formula & symmetry & system & lab value & functional & result \\
\hline
Mg10AlAs & Amm2 & +2.4% uniaxial strain along [010], other dimensions held & - & PBEsol & calculated Eg 0.00 eV \\
cubic Sc3AlN & #221 & - & Young's modulus 249 GPa (cubic) & PET-OMat-S (machine-learned potential) & Voigt–Reuss–Hill shear modulus 87.19 GPa; E_Hill 205.9 GPa; C11 221.9 GPa; C12 50.13 GPa; C44 88.06 GPa \\
antifluorite K2Te & - & - & volume 46.50 Å³/atom (diffraction) & PET-MAD-S 1.6 (machine-learned potential) & cell volume per atom 45.2 Å³ per atom \\
AlB2-type TiB2 & - & - & - & revPBE & DOS within ~0.2 eV of EF 0.125 states/eV per atom \\